First-principles data

Task: estimate the PET-MAD-S 1.6 (machine-learned potential) result for Ge4 S1 Se1 Te2 (#160) (R3m order with 20% unlike pairs).
Answer: volume 25.1 Å³ per atom

Q: What does PET-MAD-S 1.6 (machine-learned potential) give for O1 Zr3 (#182)?
A: The volume is 18.0 Å³ per atom.
In the lab, O1 Zr3 (R-3c) shows a volume of 17.83 Å³/atom (diffraction).

Q: What does hybrid DFT (HSE06) give for chalcopyrite CuAlS2?
A: The volume is 18.6 Å³ per atom.
Measurements on it find a volume of 18.38 Å³/atom (diffraction).

Task: estimate the DFT (PBEsol) result for ZnHfN2 (I41/amd).
Answer: volume 11.1 Å³ per atom

Task: estimate the HISS result for Fe1 Pb1 Sn1 (#46) (spins alternating (110) planes) (remark: doubtful: this method may have relaxed the cell to another structure than the given one).
Answer: volume 22.6 Å³ per atom

Task: estimate the MACE-MPA-0+D3(BJ) (machine-learned potential) result for stannite Cu2ZnSnS4 (+1.5% uniaxial strain along [110]).
Answer: volume 19.7 Å³ per atom
As measured, unstrained Cu2ZnSnS4 (I-4) has a volume of 20.02 Å³/atom (293 K, diffraction).

Q: What does DFT (r2SCAN) give for Ga1 Ir4 La2 Pb3 (#115)?
A: The volume is 22.3 Å³ per atom.

Task: estimate the MEAM (force field) result for V8Ni (I4/mmm).
Answer: volume 13.3 Å³ per atom

Q: What does mBEEF give for Co1 Ni1 (#221)?
A: The volume is 11.1 Å³ per atom.

Task: estimate the TM result for As2 Ge1 Pb1 (#122) (at 4 GPa) (remark: doubtful: it relaxed to a cell whose proportions differ from the given one's by over 8%).
Answer: volume 22.9 Å³ per atom

Q: What does CHGNet 0.3.0 (machine-learned potential) give for Mn2 Si1 V1 (#123) (remark: doubtful: it relaxed to a cell whose proportions differ from the given one's by over 8%)?
A: The volume is 11.5 Å³ per atom.

Task: estimate the GFN1-xTB (tight binding) result for Au1 Pd7 (#225).
Answer: volume 16.2 Å³ per atom

Task: estimate the hybrid DFT (HSE06) result for CdHgZn2S4 (Aem2).
Answer: volume 22.7 Å³ per atom

Q: What does EAM (force field) give for Ag4 Pd2 Ti1 (#12) (-1% uniaxial strain along [010]) (remark: doubtful: it relaxed to a cell whose proportions differ from the given one's by over 8%)?
A: The volume is 16.5 Å³ per atom.

Task: estimate the DFT (r2SCAN) result for C2 Mn6 O1 (#113).
Answer: volume 11.2 Å³ per atom

Task: estimate the MACE-MPA-0 (machine-learned potential) result for Fe1 Mn1 Nb1 Sc1 (#215).
Answer: volume 15.1 Å³ per atom

Task: estimate the PET-MAD-S 1.6 (machine-learned potential) result for Ge5 Mo1 Nb2 Si1 (#5).
Answer: volume 15.5 Å³ per atom

Q: What does rev-vdW-DF2 give for Bi1 P1 Te1 Zn1 (#166) (-1% biaxial strain in the (0001) plane)?
A: The volume is 25.8 Å³ per atom.

Task: estimate the hybrid DFT (HSE06) result for Ge4 Ir1 (#152).
Answer: volume 17.4 Å³ per atom

Q: What does rev-vdW-DF2 give for CaB2F8 (P-3m1) (remark: doubtful)?
A: The volume is 12.4 Å³ per atom.
Experimentally, CaB2F8 (Pbca) has a volume of 12.56 Å³/atom (diffraction).

Task: estimate the PET-OMAD-S (machine-learned potential) result for Ba2 Cd2 Cu2 Te5 (#1) (at 0.5 GPa).
Answer: volume 30.0 Å³ per atom

Task: estimate the GAM result for TaNb3P8 (P1) (+2.4% biaxial strain in the (001) plane) (remark: doubtful: it relaxed to a cell whose proportions differ from the given one's by over 8%).
Answer: volume 15.2 Å³ per atom

Q: What does DFT-LDA give for Mo1 Nb1 Re1 Se8 W1 (#25)?
A: The volume is 19.2 Å³ per atom.

Task: estimate the MACE-MPA-0 (machine-learned potential) result for Ir2 Si2 U1 (#129) (remark: not the ground state).
Answer: volume 16.8 Å³ per atom
Measurements on Ir2 Si2 U1 (P4/nmm) find a volume of 16.25 Å³/atom (diffraction).